## Al2LiNaSe4 (No. 82)
PET-OMAD-S+D3(BJ) (machine-learned potential) results
remark: doubtful: it relaxed to a cell whose proportions differ from the given one's by over 8%
volume: 23.2 Å³/atom

## BiPb2ScO6 (No. 14)
r2SCAN+rVV10 results
volume: 13.9 Å³/atom

## SrGe2IBr5 (Cm)
rev-vdW-DF2 results
volume: 33.3 Å³/atom

## ZrAuNi4 (F-43m)
PBEsol results
volume: 12.8 Å³/atom

## Hg3Pb3SeTe5 (No. 8)
r2SCAN results
volume: 36.1 Å³/atom

## TeSO4 (No. 46)
PBEsol results
volume: 14.8 Å³/atom

## Sn3Ni2 (No. 167)
PBEsol results
volume: 19.2 Å³/atom

## Zn3STeSe (Cc)
Stillinger-Weber (force field) results
volume: 23.7 Å³/atom

## Mg4Te3S (No. 38)
PBEsol results
volume: 31.5 Å³/atom

## GaAlNa2P2H2 (No. 8)
PBEsol results
volume: 17.1 Å³/atom

## GeSi7C2 (No. 1)
GFN1-xTB (tight binding) results
volume: 17.6 Å³/atom

## potassium hexafluoroarsenate (KAsF6) (No. 166)
HSE06 results
volume: 15.0 Å³/atom
measured: volume = 14.11 Å³/atom (diffraction)

## TaV4Si (Cmmm)
PET-OMat-S (machine-learned potential) results
volume: 14.2 Å³/atom

## AgCu2Au9 (No. 65)
EAM (force field) results
volume: 16.1 Å³/atom

## zircon-type scandium phosphate (No. 141)
MACE-MPA-0 (machine-learned potential) results
volume: 10.9 Å³/atom
measured: volume = 10.50 Å³/atom (diffraction)

## CaSrPbBaTe4 (No. 10)
HSE06 results
volume: 37.3 Å³/atom

## MoYAs3 (No. 11)
r2SCAN results
volume: 30.1 Å³/atom

## LaRuSn3 (I4mm)
r2SCAN+SOC results
volume: 25.2 Å³/atom
measured: LaRuSn3 (Pm-3n): volume = 23.34 Å³/atom (diffraction)

## Al4GaIn3Sb8 (No. 6)
r2SCAN results
volume: 31.5 Å³/atom

## Al2CoSi2 (No. 12)
r2SCAN results
volume: 13.9 Å³/atom

## SnSc2N (No. 194)
SevenNet-0 (machine-learned potential) results
volume: 17.2 Å³/atom

## CuWTi (No. 129)
PET-OMat-S (machine-learned potential) results
volume: 14.8 Å³/atom

## Ga3Al2N3Sb2 (Cm)
r2SCAN results
volume: 17.5 Å³/atom

## K4H3F (No. 139)
r2SCAN results
volume: 21.3 Å³/atom

## aluminum vanadate (AlVO4) (No. 12)
r2SCAN results
volume: 10.6 Å³/atom

## Ag2SnSe3 (Cmc21)
r2SCAN results
volume: 27.9 Å³/atom

## Ga2Al3InSe5S (No. 8)
r2SCAN+D3(BJ) results
volume: 24.9 Å³/atom

## Zn3FeSc4 (No. 123)
r2SCAN results
volume: 17.6 Å³/atom

## VWAs8 (C2)
r2SCAN results
volume: 19.6 Å³/atom

## Al5InSb5As (No. 6)
PBEsol results
volume: 29.1 Å³/atom

## TaVFe (P4/nbm)
HSE06 results
volume: 14.0 Å³/atom

## LiSi2As3 (Imm2)
r2SCAN results
volume: 21.5 Å³/atom